How well do first-principles methods describe Pb2SnO4 (Pbam)?

Bulk modulus. Calculations give 51 GPa with r2SCAN+rVV10. Experiment gives 36 GPa (orthorhombic ambient phase, high-pressure powder X-ray diffraction).